Simulation summary

When VCoSi in F-43m is calculated with HSE, the calculated minimum vertical gap between the valence and conduction bands is 2.01 eV and the calculated energy gap including spin-orbit interaction is 1.51 eV.

We ran HSE on Tl4Ta2Se11 in P-1 and found that its calculated minimum vertical gap between the valence and conduction bands is 1.69 eV, its calculated energy gap including spin-orbit interaction is 1.58 eV and its calculated spin-orbit-corrected direct band-gap energy is 1.64 eV.

When Pb4GdSb3O13 in R3m is calculated with HSE, the calculated minimum vertical gap between the valence and conduction bands is 2.95 eV and the calculated energy gap including spin-orbit interaction is 2.36 eV.

When C16H32O4 in P-1 is calculated with HSE, the calculated minimum vertical gap between the valence and conduction bands is 6.50 eV and the calculated energy gap including spin-orbit interaction is 6.48 eV.

We ran r2SCAN+rVV10 on PtCOCl2 in P4_2/m and found that its calculated minimum vertical gap between the valence and conduction bands is 1.78 eV and its calculated energy gap including spin-orbit interaction is 1.77 eV.

When Li2SrSnS4 in I-42m is calculated with HSE, the calculated minimum vertical gap between the valence and conduction bands is 3.66 eV, the calculated energy gap including spin-orbit interaction is 3.64 eV and the calculated spin-orbit-corrected direct band-gap energy is 3.66 eV. When it is measured, the band gap is 3.1 eV (powder, optical absorption edge).

When NaPb2CeS4 in P2/m is calculated with HSE, the calculated minimum vertical gap between the valence and conduction bands is 2.17 eV.

We ran HSE on K2MgBeAs2 in Ibam and found that its calculated minimum vertical gap between the valence and conduction bands is 2.04 eV and its calculated energy gap including spin-orbit interaction is 1.92 eV.

We ran HSE on KScS2 in P6_3/mmc and found that its calculated minimum vertical gap between the valence and conduction bands is 3.70 eV and its calculated energy gap including spin-orbit interaction is 2.82 eV.

We ran HSE on EuRuTeO6 in P-31c and found that its calculated minimum vertical gap between the valence and conduction bands is 0.10 eV.

We ran HSE on Rb2W3O9(TeO3) in P31c and found that its calculated minimum vertical gap between the valence and conduction bands is 4.12 eV, its calculated energy gap including spin-orbit interaction is 3.90 eV and its calculated spin-orbit-corrected direct band-gap energy is 3.90 eV.

We ran HSE on RbZnRuBr6 in P312 and found that its calculated minimum vertical gap between the valence and conduction bands is 1.78 eV.